First-principles data

HSE06 run on orthorhombic SnSr2O4 (space group Cmce, orthorhombic), Te(Sn), 1 in 4 finished: calculated largest energy gap near the Fermi level = 3.190 eV, calculated gap between the highest occupied and lowest unoccupied levels = 3.190 eV; vs measured: undoped SnSr2O4 (Cmce): optical gap = 4.6 eV (roughly, at an unstated temperature, by optical absorption)
rev-vdW-DF2 run on orthorhombic CuCsBr3 (space group C2221, orthorhombic), Ag(Cu), 1 in 8 finished: calculated largest energy gap near the Fermi level = 2.618 eV, calculated gap between the highest occupied and lowest unoccupied levels = 0.395 eV; vs measured: undoped CuCsBr3 (orthorhombic, face-sharing octahedral dimers, C2221): band gap = 1.8 eV (powder, 300 K, diffuse reflectance UV-Vis)